First-principles data

Task: estimate the MACE-MPA-0 (machine-learned potential) result for AlNi (P4/mmm).
Answer: bulk modulus 171 GPa
In experiments on AlNi (Pm-3m), the bulk modulus is 158 GPa.

Task: estimate the PET-MAD-S 1.6 (machine-learned potential) result for Rb<sub>2</sub>KScH<sub>6</sub> (Fm-3m).
Answer: bulk modulus 21 GPa

Q: What does MACE-MPA-0 (machine-learned potential) give for Sb<sub>3</sub>As<sub>4</sub>P (R3m) (remark: doubtful: it relaxed to a cell whose proportions differ from the given one's by over 8%)?
A: The bulk modulus is 39 GPa.

Q: What does MACE-MPA-0 (machine-learned potential) give for Sc<sub>3</sub>InO<sub>6</sub> (Pc)?
A: The bulk modulus is 165 GPa.

Task: estimate the PBE result for PbSbAsO<sub>6</sub> (P312).
Answer: bulk modulus 100 GPa

Task: estimate the PBEsol result for CdZn<sub>2</sub>In<sub>2</sub>O<sub>6</sub> (R3m).
Answer: bulk modulus 139 GPa

Task: estimate the PBEsol result for AlIn<sub>3</sub>Ga<sub>2</sub>P<sub>2</sub>Sb<sub>4</sub> (C2).
Answer: bulk modulus 54 GPa

Task: estimate the PBEsol result for Rb4ClF3 (Pm-3m).
Answer: bulk modulus 23 GPa

Task: estimate the PET-OMat-S (machine-learned potential) result for Pb<sub>3</sub>GeSn<sub>2</sub> (P3m1).
Answer: bulk modulus 31 GPa

Task: estimate the PBEsol result for ordered Sn<sub>0.25</sub>Si<sub>0.5</sub>Ge<sub>0.25</sub> (Fmm2).
Answer: bulk modulus 64 GPa

Task: estimate the rigid-ion Morse (force field) result for ZnSnO<sub>3</sub> (C2/m).
Answer: bulk modulus 150 GPa

Q: What does GFN1-xTB (tight binding) give for ordered Al<sub>0.75</sub>In<sub>0.25</sub>P (P-43m)?
A: The bulk modulus is 70 GPa.